DFT results

[DFT (PBE)] InGa2As3 (I-4m2, #119): average volume per atom = 25.7 Å^3/atom
[r2SCAN+D3(BJ)-ATM] (001)-oriented B-phase vanadium(IV) oxide surface, 6.2 Å film: density of states within about 0.2 eV of the Fermi energy = 0.277 states/eV per atom, spin polarisation in the vicinity of the Fermi level = 100 %, largest single-site spin moment (m_max) = 0.835 Bohr magnetons
[AM05] ordered Cd0.5Zn0.5GeO3 (R3, #146): me* = 0.22 m_0
[RPBE] ScAlN2 (I41/amd), (001) surface, 8.4 Å film: CBM depth below vacuum = 2.24 eV
[rev-vdW-DF2] SnSTe (P3m1), N substituting for S (site 1 of 2), 1 in 8: density of states within about 0.4 eV of the Fermi energy = 0.376 states/eV per atom
[vdW-DF-C09] YScInN3, (010) slab, about 7 Å thick (on the ordered crystal's own axes), with Bi for the outermost Y: ionization potential (IP) = 3.68 eV
[r2SCAN+rVV10] Sb2STe2 (R3m, #160), 2D sheet, 1 layer: calculated band-gap energy = 0.97 eV
[DFT (PBE)] titanium(IV) oxide(B) (C2/m, #12), (110) face, 3.6 Å film: CBM depth below vacuum = 4.15 eV; vs lab value: TiO2 (phase not stated): electron affinity = 4.8 eV (single crystal, (110) face, derived from measured work function minus bulk Fermi level depth, UPS and conductivity)
[DFT (PBE)] TiIrO4 (Pmmm, #47), F-on-O substitution (next to 1 Ir and 2 Ti), 1 in 16: substitutional energy = -0.39 eV
[rigid-ion Morse (force field)] (11-20)-oriented ordered Mg0.5Zn0.5O surface (P3m1, #156), 9.9 Å film: surface energy γ = 1.27 J/m²
[DFT (PBEsol)] BaPtSi3 (I4mm), neutral Si-on-Pt antisite, 25-atom cell: mean radial displacement of the defect's first coordination shell (positive outward) = 0.108 angstrom, largest displacement of a host atom = 0.152 angstrom
[DFT (PBEsol)] europous oxide (EuO) (Fm-3m, #225), neutral H interstitial defect, 32-atom cell: net spin magnetization integrated over the cell = 110 Bohr magnetons, largest single-site spin moment (m_max) = 6.457 Bohr magnetons
[PBE+D3(BJ)] ZrAsBr (P3m1, #156), 2D sheet, 3 layers: cleaving energy = 0.46 J/m²
[DFT (r2SCAN)] Sr2PdO3 (Immm, #71): unit cell dimension a = 3.539 angstrom, b-axis lattice constant = 4.005 angstrom, c-axis lattice parameter = 12.82 angstrom, ρ = 6.022 g/cc, average nearest-neighbor distance ⟨dNN⟩ = 2.176 angstrom, shortest nearest-neighbor distance = 2.002 angstrom; vs lab value: a = 3.544, b = 3.97, c = 12.84 Å (diffraction, on the paper's own axes), density = 6.06 g/cm³ (X-ray density, X-ray powder diffraction)
[rVV10] ordered WSe0.25Te1.75 (Cm, #8), Sb-on-Te substitution (site 4 of 7), 7.14% Sb: unit cell dimension a = 28.99 angstrom, b-axis lattice constant = 3.567 angstrom, c-axis lattice parameter = 6.149 angstrom, mean distance between the dopant and its 3 nearest neighbours = 2.803 angstrom, relative change in volume per atom = -0.322 %
[DFT (PBEsol)] luzonite-type In0.25Ga0.75P (P-43m, #215): E_mix (ref. InP and GaP, both F-43m) = 20.88 meV per atom
[DFT (PBEsol)] PdAg3, (100) film, about 10 Å thick, with Cd for the outermost Pd: work function Φ = 4.28 eV
[DFT (PBE)] ZrNF (F-43m), (110) surface, 7.3 Å film: ionization potential (IP) = 5.21 eV
[DFT (LDA)] sellaite (magnesium difluoride), (001) face, 4.5 Å film: ionization potential (IP) = 7.76 eV
[DFT (PBE)] iron monoxide (FeO) (P42/mmc, #131), (101) face, 7.4 Å film (remark: not the ground state): work function Φ = 4.59 eV; vs lab value: FeO (NaCl type, Fm-3m): work function = 3.85 eV
[DFT (PBEsol)] ordered Zr0.5Ti0.5O2 (Pmc21, #26), P-on-O substitution (next to 2 Zr), 6.25% P: net spin magnetization integrated over the cell = 1 Bohr magnetons, largest single-site spin moment (m_max) = 0.434 Bohr magnetons
[PBEsol+D3(BJ)] Cd2ZnS2Se (I-4m2, #119), neutral missing Cd atom, 30-atom cell, from the pure elements (remark: doubtful: it includes the strain energy of another functional's geometry): formation enthalpy = 3.43 eV
[DFT (PBEsol)] rhodium monotelluride (RhTe) (P63/mmc, #194), neutral missing Rh atom, 32-atom cell: mean radial displacement of the defect's first coordination shell (positive outward) = -0.018 angstrom, largest displacement of a host atom = 0.142 angstrom
[DFT (PBEsol)] zinc orthosilicate (Zn2SiO4) (Pbam, #55), (010) face, 4.7 Å film: calculated band-gap energy = 1.72 eV; vs lab value: bulk Zn2SiO4 (willemite, R-3): band gap = 5.4 eV